Computed values

Task: estimate the DFT-r2SCAN result for Y3Rh2 (No. 148).
Answer: atomic volume 23.4 Å3/atom

Q: What does DFT-r2SCAN give for HgTa2O6 (P42/mnm)?
A: The atomic volume is 12.7 Å3/atom.

Q: What does DFT-PBE give for NiPt (No. 166)?
A: The atomic volume is 13.6 Å3/atom.

Task: estimate the DFT-r2SCAN result for Ni2Si (No. 36).
Answer: atomic volume 10.7 Å3/atom
As measured, Ni2Si (P63/mmc) has a volume of 10.22 Å³/atom (diffraction).

Q: What does DFT-r2SCAN give for Na2Hg3F12 (No. 2)?
A: The atomic volume is 15.0 Å3/atom.

Task: estimate the DFT-r2SCAN result for rhombohedral RbGeI3 (R3m).
Answer: atomic volume 44.2 Å3/atom
When RbGeI3 (Pm-3m) is measured, the volume is 43.07 Å³/atom (diffraction).

Q: What does r2SCAN+U give for Na2Fe2MoO5 (No. 2)?
A: The atomic volume is 10.8 Å3/atom.

Task: estimate the r2SCAN+rVV10 result for KYGeS4 (P21).
Answer: atomic volume 24.8 Å3/atom

Task: estimate the DFT-PBE result for Na2Nb3B12 (No. 166).
Answer: atomic volume 9.9 Å3/atom

Task: estimate the DFT-r2SCAN result for BaGa2O4 (P6322).
Answer: atomic volume 15.9 Å3/atom

Q: What does r2SCAN+U give for CoVO3 (No. 9)?
A: The atomic volume is 9.9 Å3/atom.

Q: What does r2SCAN+rVV10 give for Cs2BiInI6 (No. 225)?
A: The atomic volume is 48.0 Å3/atom.

Q: What does DFT-PBE give for AgGaSeS (No. 9)?
A: The atomic volume is 23.8 Å3/atom.

Task: estimate the r2SCAN+rVV10 result for SrRu2As2 (No. 139).
Answer: atomic volume 19.5 Å3/atom

Q: What does r2SCAN+U give for Ni3Co4O9 (No. 44)?
A: The atomic volume is 9.6 Å3/atom.

Task: estimate the DFT-r2SCAN result for HBO2 (No. 76).
Answer: atomic volume 6.9 Å3/atom
In the lab, HBO2 (P21/c) shows a volume of 8.79 Å³/atom (183 K, diffraction).